DFT results

Calculations on orthorhombic lead indium niobate [Amm2] with SevenNet-0 (machine-learned potential) (remark: without LO-TO splitting) yield a highest optical phonon frequency at Γ of 713 cm⁻¹.

With DFT-LDA, we obtain for cubic LiAgPtSn intermetallic [F4̄3m] (remark: without LO-TO splitting) a highest optical phonon frequency at Γ of 348 cm⁻¹.

With MACE-MPA-0 (machine-learned potential), we obtain for rhombohedral calcium silver arsenide (CaAg₄As₂) [R3̄m] (remark: without LO-TO splitting) a highest optical phonon frequency at Γ of 147 cm⁻¹.

Calculations on tetragonal Na₂Hg intermetallic [I4/mcm] with GGA-PBE (remark: without LO-TO splitting) yield a highest optical phonon frequency at Γ of 142 cm⁻¹.

With PET-OMat-S (machine-learned potential), we obtain for L12 PdNi₃ [Pm3̄m] (remark: without LO-TO splitting) a highest optical phonon frequency at Γ of 264 cm⁻¹.

Calculations on SiGe7 [P3m1] (-4.5% uniaxial strain along [0001]) with r²SCAN (remark: without LO-TO splitting) yield a highest optical phonon frequency at Γ of 426 cm⁻¹.

With r²SCAN, we obtain for tetragonal molybdenum monoarsenide [I4₁md] (cell parameters taken from TaAs) (remark: without LO-TO splitting) a highest optical phonon frequency at Γ of 251 cm⁻¹.

Calculations on orthorhombic indium thallium aluminum antimonide (In₃Tl₂AlSb₆) [C222] with SevenNet-0 (machine-learned potential) (remark: without LO-TO splitting) yield a highest optical phonon frequency at Γ of 255 cm⁻¹.

With MACE-MPA-0 (machine-learned potential), we obtain for hexagonal calcium zirconium palladium silicide (CaZrPd₆Si₄) [P6/mmm] (remark: without LO-TO splitting) a highest optical phonon frequency at Γ of 394 cm⁻¹.

With GFN1-xTB (tight binding), we obtain for rhombohedral Bi3 Sb1 Te6 [R3̄m] (remark: without LO-TO splitting) a highest optical phonon frequency at Γ of 188 cm⁻¹.

With GGA-PBEsol, we obtain for Na3InF6 [Fm-3m] (remark: without LO-TO splitting) a highest optical phonon frequency at Γ of 542 cm⁻¹.

Calculations on hexagonal Ge1 Si1 [P6₃/mmc] with GFN1-xTB (tight binding) (remark: without LO-TO splitting) yield a highest optical phonon frequency at Γ of 208 cm⁻¹. In the lab, Si0.5Ge0.5 (diamond-type random alloy, Fd-3m) shows a highest zone-centre phonon of 490 cm⁻¹ (film, 300 K, Raman scattering).

Calculations on rock-salt scandium nitride (+2% biaxial strain parallel to (111)) with PET-MAD-S 1.6 (machine-learned potential) (remark: without LO-TO splitting) yield a highest optical phonon frequency at Γ of 333 cm⁻¹. When ScN (Fm-3m) is measured, the highest zone-centre phonon is 340.7 cm⁻¹ (film, spectroscopic ellipsometry).

Calculations on rock-salt rubidium chloride [Fm3̄m] (at 1 gigapascals) with r²SCAN (remark: without LO-TO splitting) yield a highest optical phonon frequency at Γ of 134 cm⁻¹. Measurements on RbCl (Fm-3m) find a highest zone-centre phonon of 118 cm⁻¹ (film, far-infrared transmission).

Calculations on trigonal Mo2 Se3 Te1 [P3m1] (-1% biaxial strain parallel to (0001)) with PBE+D3(BJ) (remark: without LO-TO splitting) yield a highest optical phonon frequency at Γ of 346 cm⁻¹.

Calculations on tetragonal Sb1 Te1 Th1 [P4/nmm] with GGA-PBEsol (remark: without LO-TO splitting) yield a highest optical phonon frequency at Γ of 155 cm⁻¹.